Relaxed structures from a DFT study of Ni on C's site in C (Fd-3m)

They can include metastable forms, forms that only their symmetry keeps from distorting, and reference structures, such as a clean host or a free molecule. Many lattices were held, and may come from another functional.

A supercell with the defect (63 C and 1 Ni atoms, charge +2), relaxed in r2SCAN:
64
Lattice="0 0 7.1222 0 -7.1222 0 7.1222 0 0" pbc="T T T"
Ni 0.445 -6.677 0.445
C 4.006 -6.677 0.445
C 2.242 -4.88 0.447
C 5.77 -4.88 0.443
C 0.445 -3.116 0.445
C 4.006 -3.116 0.445
C 2.242 -1.352 0.443
C 5.77 -1.352 0.447
C 3.123 -5.789 1.333
C 1.333 -3.999 1.333
C 4.88 -3.99 1.344
C 3.132 -2.242 1.344
C 6.679 -2.233 1.333
C 4.889 -0.443 1.333
C 6.549 -5.659 1.463
C 1.463 -0.573 1.463
C 2.242 -6.676 2.242
C 5.77 -6.679 2.242
C 0.447 -4.88 2.242
C 4.002 -4.894 2.228
C 2.228 -3.12 2.228
C 5.784 -3.112 2.228
C 0.443 -1.352 2.242
C 4.01 -1.338 2.228
C 1.333 -5.789 3.123
C 4.88 -5.778 3.132
C 3.116 -4.006 3.116
C 6.668 -3.99 3.132
C 1.345 -2.242 3.132
C 4.897 -2.226 3.116
C 3.132 -0.454 3.132
C 6.679 -0.443 3.123
C 0.445 -6.677 4.006
C 4.006 -6.677 4.006
C 2.228 -4.894 4.002
C 5.784 -4.894 4.01
C 0.445 -3.116 4.006
C 4.006 -3.116 4.006
C 2.228 -1.338 4.01
C 5.784 -1.338 4.002
C 3.132 -5.778 4.88
C 6.679 -5.789 4.889
C 1.345 -3.99 4.88
C 4.897 -4.006 4.896
C 3.116 -2.226 4.896
C 6.668 -2.242 4.88
C 4.88 -0.454 4.88
C 1.333 -0.443 4.889
C 2.242 -6.679 5.77
C 5.77 -6.676 5.77
C 0.443 -4.88 5.77
C 4.01 -4.894 5.784
C 2.228 -3.112 5.784
C 5.784 -3.12 5.784
C 0.447 -1.352 5.77
C 4.003 -1.338 5.784
C 1.463 -5.659 6.549
C 6.549 -0.573 6.549
C 4.889 -5.789 6.679
C 3.132 -3.99 6.668
C 6.679 -3.999 6.679
C 1.333 -2.233 6.679
C 4.88 -2.242 6.668
C 3.123 -0.443 6.679

A supercell with the defect (215 C and 1 Ni atoms, charge +2), relaxed in r2SCAN:
216
Lattice="0 0 10.6834 0 -10.6834 0 10.6834 0 0" pbc="T T T"
Ni 0.453 -10.246 0.437
C 4.013 -10.238 0.445
C 7.56 -10.238 0.445
C 5.787 -8.455 0.445
C 2.245 -8.437 0.445
C 9.329 -8.439 0.445
C 0.445 -6.67 0.445
C 4.015 -6.668 0.447
C 7.559 -6.669 0.444
C 2.228 -4.896 0.445
C 5.787 -4.897 0.447
C 9.346 -4.897 0.445
C 0.445 -3.122 0.445
C 4.015 -3.125 0.444
C 7.558 -3.125 0.447
C 2.245 -1.354 0.448
C 9.327 -1.355 0.445
C 5.787 -1.338 0.445
C 3.128 -9.35 1.334
C 6.673 -9.346 1.337
C 1.334 -7.555 1.334
C 4.899 -7.565 1.336
C 8.435 -7.544 1.346
C 3.118 -5.784 1.336
C 6.673 -5.783 1.337
C 10.236 -5.782 1.337
C 1.337 -4.011 1.338
C 4.901 -4.01 1.337
C 8.455 -4.009 1.336
C 3.14 -2.25 1.347
C 6.675 -2.228 1.336
C 10.24 -2.238 1.334
C 4.901 -0.447 1.338
C 8.445 -0.443 1.334
C 10.115 -9.225 1.458
C 1.465 -0.575 1.471
C 2.245 -10.238 2.247
C 5.787 -10.238 2.228
C 9.329 -10.238 2.244
C 4.009 -8.456 2.227
C 7.558 -8.453 2.23
C 0.445 -8.439 2.244
C 2.227 -6.674 2.228
C 5.786 -6.675 2.227
C 9.343 -6.668 2.23
C 0.445 -4.897 2.228
C 4.009 -4.898 2.228
C 7.565 -4.896 2.227
C 2.231 -3.126 2.231
C 5.788 -3.119 2.228
C 9.346 -3.119 2.227
C 0.445 -1.355 2.247
C 4.016 -1.341 2.231
C 7.564 -1.337 2.228
C 1.334 -9.349 3.129
C 4.899 -9.347 3.119
C 8.435 -9.337 3.139
C 3.116 -7.567 3.116
C 6.671 -7.563 3.12
C 10.227 -7.544 3.139
C 1.335 -5.785 3.119
C 4.897 -5.787 3.117
C 8.453 -5.781 3.12
C 3.121 -4.013 3.121
C 6.677 -4.006 3.117
C 10.238 -4.009 3.119
C 1.348 -2.251 3.142
C 4.903 -2.231 3.121
C 8.458 -2.225 3.116
C 3.141 -0.458 3.142
C 6.675 -0.445 3.119
C 10.24 -0.443 3.129
C 0.445 -10.238 4.013
C 4.015 -10.236 4.015
C 7.559 -10.239 4.014
C 2.227 -8.456 4.01
C 5.786 -8.456 4.009
C 9.343 -8.453 4.015
C 0.446 -6.669 4.014
C 4.007 -6.677 4.007
C 7.565 -6.675 4.008
C 2.228 -4.898 4.009
C 5.787 -4.897 4.007
C 9.346 -4.896 4.009
C 0.443 -3.125 4.015
C 4.009 -3.118 4.009
C 7.567 -3.117 4.007
C 2.231 -1.341 4.017
C 5.789 -1.337 4.009
C 9.346 -1.337 4.01
C 3.118 -9.347 4.899
C 6.673 -9.346 4.9
C 10.236 -9.346 4.901
C 1.335 -7.565 4.899
C 4.897 -7.566 4.896
C 8.453 -7.563 4.902
C 3.118 -5.787 4.896
C 6.676 -5.786 4.898
C 10.237 -5.783 4.9
C 1.338 -4.011 4.901
C 4.898 -4.008 4.898
C 8.456 -4.006 4.896
C 3.121 -2.231 4.904
C 6.677 -2.228 4.896
C 10.238 -2.228 4.899
C 1.337 -0.447 4.901
C 4.901 -0.448 4.901
C 8.455 -0.445 4.899
C 2.228 -10.238 5.787
C 5.787 -10.237 5.787
C 9.346 -10.238 5.787
C 0.445 -8.455 5.787
C 4.009 -8.456 5.785
C 7.565 -8.456 5.788
C 2.228 -6.675 5.785
C 5.787 -6.676 5.787
C 9.346 -6.675 5.788
C 0.444 -4.897 5.787
C 4.007 -4.896 5.787
C 7.566 -4.897 5.787
C 2.227 -3.118 5.789
C 5.787 -3.117 5.787
C 9.346 -3.119 5.785
C 0.445 -1.338 5.787
C 4.009 -1.337 5.789
C 7.565 -1.337 5.785
C 1.337 -9.346 6.673
C 4.901 -9.346 6.673
C 8.455 -9.347 6.675
C 3.121 -7.562 6.671
C 6.677 -7.566 6.677
C 10.238 -7.565 6.675
C 1.338 -5.782 6.673
C 4.898 -5.785 6.676
C 8.456 -5.787 6.677
C 3.118 -4.006 6.677
C 6.676 -4.008 6.676
C 10.236 -4.01 6.673
C 1.335 -2.228 6.675
C 4.896 -2.227 6.677
C 8.453 -2.231 6.671
C 3.118 -0.445 6.675
C 6.672 -0.448 6.673
C 10.236 -0.447 6.673
C 0.445 -10.238 7.561
C 4.015 -10.239 7.559
C 7.558 -10.236 7.558
C 2.231 -8.452 7.557
C 5.788 -8.456 7.565
C 9.346 -8.456 7.564
C 0.443 -6.668 7.558
C 4.009 -6.675 7.565
C 7.567 -6.677 7.567
C 2.227 -4.895 7.565
C 5.787 -4.896 7.566
C 9.346 -4.898 7.565
C 0.446 -3.125 7.559
C 4.006 -3.116 7.567
C 7.565 -3.118 7.565
C 2.227 -1.337 7.565
C 5.785 -1.337 7.565
C 9.343 -1.341 7.557
C 3.14 -9.336 8.433
C 10.24 -9.35 8.445
C 1.348 -7.542 8.433
C 10.226 -2.25 8.433
C 8.432 -0.458 8.433
C 1.333 -0.442 8.446
C 6.675 -9.347 8.455
C 4.903 -7.562 8.453
C 8.458 -7.567 8.458
C 3.121 -5.78 8.453
C 6.677 -5.787 8.456
C 10.238 -5.784 8.455
C 1.335 -4.008 8.455
C 4.896 -4.006 8.456
C 8.453 -4.013 8.453
C 3.115 -2.225 8.458
C 6.67 -2.231 8.453
C 4.898 -0.445 8.455
C 2.245 -10.236 9.329
C 5.787 -10.238 9.346
C 9.327 -10.238 9.329
C 4.016 -8.452 9.343
C 7.564 -8.456 9.346
C 0.445 -8.437 9.329
C 2.231 -6.666 9.343
C 5.789 -6.675 9.346
C 9.346 -6.674 9.346
C 0.445 -4.896 9.346
C 4.009 -4.895 9.346
C 7.565 -4.898 9.346
C 2.227 -3.118 9.347
C 5.785 -3.118 9.346
C 9.343 -3.126 9.343
C 0.443 -1.354 9.329
C 4.009 -1.337 9.347
C 7.557 -1.341 9.343
C 1.465 -9.213 10.108
C 10.103 -0.575 10.108
C 4.901 -9.346 10.237
C 8.445 -9.349 10.24
C 6.675 -7.565 10.238
C 10.24 -7.555 10.24
C 3.141 -7.542 10.225
C 1.337 -5.782 10.237
C 4.901 -5.782 10.235
C 8.455 -5.785 10.238
C 3.118 -4.008 10.238
C 6.672 -4.011 10.235
C 10.236 -4.011 10.237
C 8.432 -2.251 10.225
C 1.333 -2.237 10.241
C 4.898 -2.228 10.238
C 3.128 -0.442 10.241
C 6.672 -0.447 10.237

A supercell with the defect (63 C and 1 Ni atoms, charge +2), relaxed in HSE06 with r2SCAN's correction to the forces for the k-mesh:
64
Lattice="0 0 7.0868 0 -7.0868 0 7.0868 0 0" pbc="T T T"
Ni 0.444 -6.645 0.442
C 3.987 -6.645 0.442
C 2.232 -4.856 0.446
C 5.741 -4.856 0.44
C 0.444 -3.101 0.442
C 3.987 -3.101 0.442
C 2.233 -1.347 0.439
C 5.742 -1.346 0.446
C 3.107 -5.759 1.328
C 1.326 -3.978 1.328
C 4.855 -3.97 1.338
C 3.116 -2.23 1.338
C 6.645 -2.221 1.328
C 4.864 -0.44 1.328
C 6.516 -5.63 1.457
C 1.457 -0.571 1.459
C 2.232 -6.641 2.231
C 5.741 -6.647 2.231
C 0.446 -4.856 2.231
C 3.984 -4.87 2.216
C 2.218 -3.105 2.216
C 5.756 -3.098 2.216
C 0.44 -1.346 2.231
C 3.991 -1.332 2.216
C 1.326 -5.759 3.109
C 4.855 -5.749 3.117
C 3.1 -3.985 3.101
C 6.635 -3.97 3.117
C 1.337 -2.23 3.117
C 4.871 -2.214 3.101
C 3.116 -0.451 3.117
C 6.644 -0.44 3.109
C 0.444 -6.645 3.985
C 3.987 -6.645 3.986
C 2.218 -4.871 3.982
C 5.756 -4.87 3.989
C 0.444 -3.101 3.985
C 3.987 -3.101 3.985
C 2.218 -1.332 3.989
C 5.756 -1.332 3.982
C 6.645 -5.759 4.866
C 3.116 -5.748 4.857
C 1.337 -3.969 4.857
C 4.871 -3.985 4.873
C 3.099 -2.214 4.873
C 6.634 -2.23 4.857
C 4.855 -0.451 4.857
C 1.326 -0.44 4.866
C 2.233 -6.648 5.74
C 5.742 -6.641 5.741
C 0.44 -4.856 5.741
C 0.447 -1.347 5.74
C 3.991 -4.871 5.755
C 2.218 -3.098 5.755
C 5.756 -3.105 5.755
C 3.984 -1.332 5.755
C 1.457 -5.627 6.515
C 6.513 -0.572 6.515
C 4.864 -5.759 6.646
C 3.116 -3.969 6.636
C 6.644 -3.978 6.646
C 1.326 -2.221 6.646
C 4.855 -2.23 6.636
C 3.107 -0.44 6.646

A supercell with the defect (63 C and 1 Ni atoms, charge +2), relaxed in PBEsol with r2SCAN's correction to the forces for the k-mesh:
64
Lattice="0 0 7.1099 0 -7.1099 0 7.1099 0 0" pbc="T T T"
Ni 0.444 -6.665 0.445
C 4 -6.666 0.443
C 2.239 -4.873 0.447
C 5.761 -4.873 0.44
C 0.445 -3.112 0.443
C 4 -3.111 0.444
C 2.239 -1.35 0.44
C 5.761 -1.351 0.447
C 3.117 -5.778 1.332
C 1.331 -3.991 1.332
C 4.871 -3.982 1.344
C 3.126 -2.237 1.343
C 6.666 -2.228 1.332
C 4.88 -0.442 1.332
C 6.534 -5.645 1.465
C 1.461 -0.572 1.462
C 2.239 -6.663 2.237
C 5.761 -6.669 2.237
C 0.448 -4.873 2.237
C 3.997 -4.887 2.223
C 2.225 -3.115 2.223
C 5.775 -3.108 2.223
C 0.442 -1.351 2.237
C 4.003 -1.336 2.223
C 1.331 -5.778 3.119
C 4.871 -5.766 3.128
C 3.11 -3.999 3.111
C 6.655 -3.982 3.128
C 1.342 -2.237 3.128
C 4.887 -2.221 3.111
C 3.126 -0.453 3.128
C 6.667 -0.442 3.119
C 0.445 -6.666 3.998
C 4 -6.666 3.999
C 2.225 -4.887 3.995
C 5.775 -4.887 4.002
C 0.445 -3.111 3.999
C 4 -3.111 3.998
C 2.225 -1.336 4.002
C 5.775 -1.336 3.995
C 3.126 -5.767 4.873
C 6.666 -5.778 4.881
C 1.342 -3.982 4.872
C 4.887 -3.999 4.889
C 3.11 -2.221 4.889
C 6.655 -2.237 4.873
C 4.871 -0.453 4.872
C 1.331 -0.442 4.881
C 2.239 -6.67 5.759
C 5.761 -6.663 5.759
C 0.442 -4.873 5.759
C 4.003 -4.887 5.774
C 2.225 -3.108 5.774
C 5.775 -3.115 5.774
C 0.449 -1.35 5.759
C 3.997 -1.336 5.774
C 1.461 -5.648 6.537
C 6.537 -0.573 6.537
C 4.88 -5.778 6.668
C 3.126 -3.982 6.657
C 6.667 -3.991 6.668
C 1.331 -2.229 6.668
C 4.871 -2.238 6.657
C 3.117 -0.442 6.668
